First-principles data

rubidium titanyl arsenate (#33)
functional: revPBE
lattice constant a: 13.606 Å
lattice constant b: 6.851 Å
lattice constant c: 11.005 Å
experiment: a = 13.26, b = 6.677, c = 10.766 Å (295 K, diffraction, on the paper's own axes)

Ba2V2Te2O11 (P21/m)
functional: LDA
lattice constant a: 7.309 Å
lattice constant b: 7.538 Å
lattice constant c: 9.371 Å
cell angle β: 93.43 degrees

CaFeSi2O6 (C2/c)
functional: B3LYP
lattice constant a: 9.965 Å
lattice constant b: 9.134 Å
lattice constant c: 5.328 Å
cell angle β: 105.64 degrees
experiment: a = 9.843, b = 9.007, c = 5.24 Å (1.4 K, powder neutron diffraction, on the paper's own axes)

IrO2 (P42/mnm)
functional: revPBE
lattice constant a: 4.556 Å
lattice constant c: 3.189 Å
experiment: a = 4.49, c = 3.14 Å (rutile)

Tl (P63/mmc)
functional: B3LYP
lattice constant a: 3.692 Å
lattice constant c: 5.648 Å
experiment: a = 3.457, c = 5.525 Å (hcp, 291 K, 99.995% pure)

PbCu2O2 (C2/c)
functional: r2SCAN
lattice constant a: 8.130 Å
lattice constant b: 8.335 Å
lattice constant c: 6.022 Å
cell angle β: 132.56 degrees
experiment: a = 8.223, b = 8.289, c = 6.015 Å (diffraction, on the paper's own axes)

indium(III) antimonide-I
functional: RPBE
lattice constant a: 6.717 Å
experiment: a = 6.46 Å (zincblende, single crystal, 300 K)

LaVI$_5$O$_{16}$ (#14)
functional: r²SCAN0
lattice constant a: 7.482 Å
lattice constant b: 17.999 Å
lattice constant c: 12.638 Å
cell angle β: 124.20 degrees